Relaxed structures from a DFT study of Rh on Hf's site in HfO2 (P21/c)

They can include metastable forms and reference structures, such as a clean host or a free molecule. Learned potentials proposed many of the starting structures, and made any amorphous part.

A periodic cell (Hf23O48Rh, charge -5), relaxed in HSE06 with forces of up to 0.15 eV/Å left:
72
Lattice="5.9776 -5.1817 -5.2301 5.9776 5.1817 -5.2301 3.3847 0 10.4407" pbc="T T T"
O 8.389 0.785 -7.026
Hf 10.243 -0.221 -6.777
Hf 7.301 -2.861 -6.384
Hf 7.288 2.394 -6.321
O 9.008 -1.715 -6.092
O 10.801 1.196 -5.277
O 6.133 3.81 -5.279
O 6.254 -1.272 -5.148
O 11.312 -1.323 -5.083
O 8.092 -3.5 -4.685
O 8.024 1.716 -4.446
Hf 9.658 -2.444 -4.155
Hf 9.786 2.796 -4.153
Hf 12.011 0.214 -3.778
Hf 6.859 0.192 -3.738
O 8.609 -0.833 -3.461
Rh 7.493 -4.116 -2.946
O 5.301 1.288 -2.792
O 10.395 1.325 -2.721
O 4.943 -3.716 -2.571
O 5.797 -1.29 -2.543
O 10.884 -1.327 -2.494
O 5.633 3.704 -2.454
O 2.527 0.851 -1.927
O 7.586 0.826 -1.823
O 12.684 0.801 -1.818
Hf 4.224 -0.249 -1.59
Hf 9.335 -0.227 -1.552
Hf 14.471 -0.222 -1.541
Hf 6.428 -2.844 -1.098
Hf 6.413 2.37 -1.112
O 7.251 -4.706 -0.978
O 3.054 -1.76 -0.868
O 8.228 3.291 -0.874
O 8.151 -1.701 -0.778
O 4.872 1.225 -0.175
O 9.982 1.229 -0.133
O 10.473 -1.258 0.092
O 5.329 -1.237 0.062
O 7.172 1.731 0.808
O 12.281 1.723 0.765
O 7.064 -3.244 1.038
Hf 8.914 2.801 1.029
Hf 8.883 -2.377 1.064
Hf 6.016 0.187 1.498
Hf 11.127 0.223 1.507
O 12.814 -0.86 1.734
O 7.76 4.329 1.739
O 2.71 -1.003 1.809
O 7.802 -0.778 1.761
O 9.577 -3.888 2.395
O 4.585 1.335 2.442
O 9.537 1.359 2.469
O 5.051 -1.353 2.689
O 10.019 -1.36 2.672
O 10.072 3.854 2.651
O 6.795 0.864 3.419
Hf 3.156 -0.171 3.575
Hf 8.479 -0.234 3.686
Hf 5.581 -2.806 4.089
Hf 5.576 2.362 4.097
O 7.295 -1.724 4.359
O 7.229 3.49 4.371
O 8.994 -3.822 4.903
O 9.108 1.209 5.083
O 4.007 1.271 5.053
O 4.519 -1.296 5.318
O 6.338 1.719 5.978
Hf 8.119 -2.482 6.295
Hf 8.08 2.857 6.275
Hf 5.173 0.186 6.652
O 6.887 -0.905 6.945

A periodic cell (Hf23O48Rh, charge -4, net moment 1 μB), relaxed in DD-RSH-CAM:
72
Lattice="5.9776 -5.1817 -5.2301 5.9776 5.1817 -5.2301 3.3847 0 10.4407" pbc="T T T"
O 8.423 0.783 -7.018
Hf 10.258 -0.206 -6.791
Hf 7.323 2.369 -6.332
Hf 7.347 -2.913 -6.206
O 9.051 -1.692 -6.022
O 10.888 1.21 -5.271
O 6.077 3.656 -5.277
O 6.224 -1.271 -5.101
O 11.396 -1.254 -5.094
O 8.05 1.739 -4.435
O 8.069 -3.248 -4.338
Hf 9.775 -2.334 -4.162
Hf 4.688 -2.446 -4.091
Hf 9.797 2.805 -4.141
Hf 6.885 0.196 -3.736
Hf 12.01 0.225 -3.672
O 8.652 -0.786 -3.422
O 5.343 1.257 -2.776
O 10.417 1.348 -2.704
O 5.085 -3.714 -2.546
O 5.849 -1.312 -2.509
O 10.896 -1.315 -2.488
O 5.614 3.677 -2.428
O 2.666 0.992 -1.966
O 7.621 0.869 -1.815
O 12.715 0.874 -1.81
O 7.615 -4.309 -1.569
Hf 4.233 -0.23 -1.565
Hf 9.326 -0.209 -1.521
Hf 14.52 -0.195 -1.489
Hf 6.424 -2.851 -1.107
Hf 6.426 2.364 -1.104
O 3.117 -1.798 -0.866
O 8.166 -1.712 -0.805
O 8.159 3.417 -0.82
O 4.889 1.25 -0.134
O 9.975 1.255 -0.12
O 10.456 -1.253 0.12
O 5.364 -1.249 0.103
Rh 1.126 0.144 0.552
O 7.188 1.721 0.807
O 12.238 1.747 0.828
O 7.157 -3.396 0.887
Hf 8.913 -2.396 1.082
Hf 8.907 2.815 1.068
Hf 6.013 0.201 1.526
Hf 11.112 0.203 1.536
O 2.769 -0.9 1.804
O 7.749 -0.854 1.788
O 12.806 -0.87 1.779
O 7.756 4.317 1.818
O 9.599 -3.907 2.442
O 4.474 1.345 2.48
O 9.547 1.342 2.479
O 9.999 -1.38 2.718
O 5.035 -1.348 2.717
O 10.097 3.835 2.662
O 6.79 0.901 3.374
Hf 3.247 -0.198 3.614
Hf 8.481 -0.257 3.704
Hf 5.589 -2.789 4.144
Hf 5.591 2.373 4.119
O 7.193 3.54 4.435
O 7.225 -1.632 4.451
O 8.816 -3.702 4.932
O 9.144 1.172 5.084
O 4.041 1.277 5.099
O 4.46 -1.251 5.308
O 6.36 1.675 5.942
Hf 8.026 2.81 6.32
Hf 5.168 0.207 6.711
O 6.875 -0.894 7.027

A periodic cell (Hf23O48Rh, charge -5), relaxed in DD-RSH-CAM:
72
Lattice="5.9776 -5.1817 -5.2301 5.9776 5.1817 -5.2301 3.3847 0 10.4407" pbc="T T T"
O 8.392 0.795 -7.04
Hf 10.24 -0.213 -6.78
Hf 7.306 -2.856 -6.383
Hf 7.288 2.396 -6.32
O 9.001 -1.698 -6.075
O 10.814 1.197 -5.279
O 6.114 3.794 -5.289
O 6.242 -1.274 -5.141
O 11.311 -1.32 -5.08
O 8.107 -3.494 -4.696
O 8.03 1.704 -4.46
Hf 9.664 -2.438 -4.152
Hf 9.785 2.788 -4.154
Hf 12.012 0.216 -3.778
Hf 6.862 0.19 -3.736
O 8.607 -0.833 -3.45
Rh 7.512 -4.1 -2.959
O 5.309 1.281 -2.796
O 10.405 1.325 -2.721
O 4.945 -3.712 -2.566
O 5.789 -1.287 -2.539
O 10.875 -1.323 -2.487
O 5.607 3.691 -2.443
O 2.534 0.862 -1.938
O 7.593 0.836 -1.835
O 12.692 0.813 -1.831
Hf 4.221 -0.249 -1.588
Hf 9.332 -0.224 -1.552
Hf 14.467 -0.22 -1.54
Hf 6.435 -2.844 -1.106
Hf 6.415 2.371 -1.113
O 7.254 -4.699 -1.006
O 3.048 -1.752 -0.855
O 8.22 3.301 -0.858
O 8.145 -1.69 -0.765
O 4.882 1.226 -0.179
O 9.991 1.232 -0.136
O 10.463 -1.259 0.096
O 5.321 -1.241 0.066
O 7.179 1.717 0.795
O 12.286 1.711 0.754
O 7.074 -3.257 1.018
Hf 8.91 2.799 1.028
Hf 8.883 -2.377 1.066
Hf 6.018 0.183 1.498
Hf 11.13 0.218 1.506
O 12.806 -0.87 1.745
O 2.715 -1.028 1.832
O 7.794 -0.791 1.775
O 7.752 4.32 1.75
O 9.587 -3.889 2.392
O 4.597 1.335 2.436
O 9.545 1.355 2.463
O 5.048 -1.351 2.693
O 10.01 -1.356 2.677
O 10.059 3.855 2.654
O 6.802 0.873 3.407
Hf 3.151 -0.171 3.573
Hf 8.476 -0.234 3.686
Hf 5.586 -2.802 4.09
Hf 5.575 2.363 4.095
O 7.288 -1.713 4.375
O 7.216 3.501 4.384
O 8.999 -3.812 4.893
O 9.119 1.205 5.078
O 4.015 1.272 5.051
O 4.511 -1.3 5.324
O 6.343 1.706 5.962
Hf 8.113 -2.486 6.299
Hf 8.075 2.852 6.276
Hf 5.173 0.183 6.655
O 6.877 -0.915 6.961
